First-principles data

BaAg2HfSe4 (I222), (010) surface, 11.4 Å film; r2SCAN meta-GGA; ionization energy: 5.73 eV
La₉Ru₄In₅ (I4/mmm, #139), Zn on the In site (8-fold site), substitution level 1/10; r2SCAN meta-GGA; average DOS within approximately ±0.4 eV of the Fermi level: 0.740 states/eV per atom
ZrNb₂N₃ (R32, #155), neutral Nb vacancy (site 1 of 2), 48-atom host supercell, chemical potentials taken from the elemental phases; r2SCAN meta-GGA; E_f: 3.40 eV
Sc₂PdZn₅ (P2₁/m, #11), Hf on the Sc site (10-fold site), substitution level 1/8; GGA-PBEsol; average DOS within approximately ±0.4 eV of the Fermi level: 0.452 states/eV per atom
CuMnNiGeO6 (R3); optPBE-vdW (remark: not the ground state); total magnetic moment per atom: 0.49 μB/atom
TiAu, slab cut parallel to the (100) plane, approximately 14 Å thick, with Pt on the outermost Au sites; vdW-DF; average DOS within approximately ±0.2 eV of the Fermi level: 1.330 states/eV per atom; spin polarisation of the electronic states near the Fermi level: 1.44 %; maximum local spin moment: 0.616 Bohr magnetons
HfFe2Ni3 (Imm2); GGA-PBEsol; K_0: 199 GPa
HfTi₂SiO₈ (P2, #3), F on the O site (next to 1 Si), substitution level 1/16; GGA-PBEsol; net spin magnetisation per cell: 1 Bohr magnetons; maximum local spin moment: 0.246 Bohr magnetons
Sc₄Ru₃Co (I4/mmm, #139), (100) surface, 4.4 Å thin film; r2SCAN meta-GGA; work function Φ: 3.61 eV
Ta₂WS₅Se (Cm, #8), 2D sheet, 1 monolayer; HSE06+D3(BJ) (remark: doubtful); work function Φ: 5.96 eV
CaHfGeO5 (C2/c), N substituting for O (site 1 of 3), 1 in 20; r2SCAN+rVV10; net spin magnetisation per cell: 1 Bohr magnetons; maximum local spin moment: 0.705 Bohr magnetons
monoclinic Cu2SiS3 (Cc), Cr substituting for Cu (site 1 of 2), 25% Cr; TPSSh; theoretical widest gap in the density of states around E_F: 1.065 eV; theoretical highest occupied to lowest unoccupied eigenvalue gap: 1.065 eV; net spin magnetisation per cell: 5 Bohr magnetons; maximum local spin moment: 4.101 Bohr magnetons; vs lab value: undoped Cu2SiS3 (Cc): band gap 2.56 eV (powder)
Sc₃Rh₂Pt (P4/mmm, #123), (101) surface, 9.1 Å thin film; GGA-PBEsol; average DOS within approximately ±0.2 eV of the Fermi level: 0.503 states/eV per atom
RbK2Bi (P-6m2); HSE06 hybrid DFT; theoretical band gap E_g: 0.39 eV
Ca₂RhGeSn (C2/m, #12), (010) surface, 4.4 Å thin film; GGA-PBEsol; surface energy: 1.08 J m⁻²
HgTe (F-43m); r2SCAN meta-GGA; length of lattice vector a: 6.576 Å; vs lab value: a = 6.46 Å (sphalerite, 298 K)
RuPtAl₄ (R3̄m, #166); PET-OMAD-S (machine-learned potential); minimum optical phonon frequency ω_min at the Γ point (imaginary modes negative): 82.97 cm^-1
SnBiSe3 (R-3); EV93; optical transition energy (median): 3.431 eV
Pb₇S₅SeTe (Cm, #8), neutral S vacancy (site 3 of 5), 42-atom host supercell, chemical potentials taken from the elemental phases; MACE-MPA-0 (machine-learned potential); E_f: 1.81 eV
BaPtZn₃ (I4mm, #107); r2SCAN+SOC; average DOS within approximately ±0.4 eV of the Fermi level: 0.486 states/eV per atom
MgBi₂F₁₂ (P1̄, #2); DFT-LDA; CBM effective mass: 0.98 m_0
Ti₆N (C2/m, #12), Hf on the Ti site, substitution level 1/24; GGA-PBEsol; substitutional energy: 0.20 eV
Heusler TiCo₂Si; OFR2; average DOS within approximately ±0.4 eV of the Fermi level: 0.281 states/eV per atom; spin polarisation of the electronic states near the Fermi level: 76.51 %; maximum local spin moment: 1.026 Bohr magnetons
Co2PdNi (P-6m2), (11-20) surface, 6.4 Å film; r2SCAN meta-GGA; total magnetic moment per atom: 1.27 μB/atom